At the EAM (force field) level, cubic TiMo3 (Pm-3n, no. 223) shows a bulk modulus of 227 GPa. At the PW91 level, Na2Te (Fm-3m) shows a calculated band gap of 2.1 eV. At the PBE level, hcp Hf (P63/mmc) (at 4 GPa) shows a density of states within about 0.2 eV of the Fermi level of 0.781 states/eV per atom, a mean Fermi velocity of 3.614 10⁵ m/s, a Drude plasma energy (mean over directions) of 4.251 eV, a Drude plasma energy (in the basal plane) of 4.160 eV, a Drude plasma energy (along c) of 4.427 eV and a resistivity times mean free path, ρλ (mean over directions) of 13.60 10⁻¹⁶ Ω m². At the MEAM (force field) level, fcc Ca ((001)-plane biaxial strain: -1.5%) shows a volume of 43 Å³/atom. Measurements on unstrained Ca (Fm-3m) find a volume of 43.93 Å³/atom (298 K, diffraction).